Simulation summary

1. B3 MgTe, +2.4% uniaxial strain along [110]: PBEsol volume 33.5 Å³/atom [experiment: unstrained MgTe (P63mc): volume = 33.00 Å³/atom (diffraction)]
2. Fe2InMoN in #123: PBEsol volume 12.4 Å³/atom